## monoclinic Mo3Se5Te (Cm), 2D form, 2-layer slab
optB86b-vdW results
calculated minimum vertical band gap: 1.196 eV

## trigonal ordered Cd0.5Zn0.5S(11-20) surface (P3m1), film thickness 7.9 Å
PBE0@PBE results
calculated minimum vertical band gap: 3.951 eV

## trigonal AlGa2As3 (P3m1)
HSE06@PBE results
calculated minimum vertical band gap: 1.180 eV

## monoclinic ordered MoTe1.5S0.5 (Cm)
r2SCAN+rVV10 results
calculated minimum vertical band gap: 1.082 eV

## 4H diamond (carbon), (0001)-oriented surface, 12.4-Å-thick slab passivated with hydrogen
HSEsol results
calculated minimum vertical band gap: 3.206 eV
observed: bulk C (diamond, Fd-3m): smallest direct gap 7.35 eV

## wurtzite gallium(III) arsenide(11-20) surface, film thickness 4.1 Å
PBE0@PBE results
calculated minimum vertical band gap: 3.209 eV
observed: bulk GaAs (cubic, F-43m): band gap 1.4 eV (298 K)

## anatase titania(110) surface, film thickness 6.7 Å
DFT-PBE results
calculated minimum vertical band gap: 2.163 eV
observed: bulk TiO2 (anatase, I41/amd): smallest direct gap 3.5 eV

## chalcostibite copper antimony disulphide(100) surface (Pnma), film thickness 9.0 Å
DFT-PBE results
calculated minimum vertical band gap: 0.671 eV
observed: bulk CuSbS2 (Pnma): smallest direct gap 1.45 eV (powder, diffuse reflectance)